With EAM (force field), we obtain for bcc sodium (pressurized to 2 GPa) an atomic volume of 32.9 A^3/atom. Measurements on Na (Im-3m) at ambient pressure find a volume of 37.71 Å³/atom (5 K, diffraction).